Within OFR2, wurtz-stannite Cu₂MgSiS₄ is found to have a unit cell dimension a of 7.509 Å, a b lattice parameter of 6.369 Å and a cell parameter along the c axis of 6.146 Å. Measurements on it find a = 7.563, b = 6.448, c = 6.179 Å (293 K, diffraction, on the paper's own axes).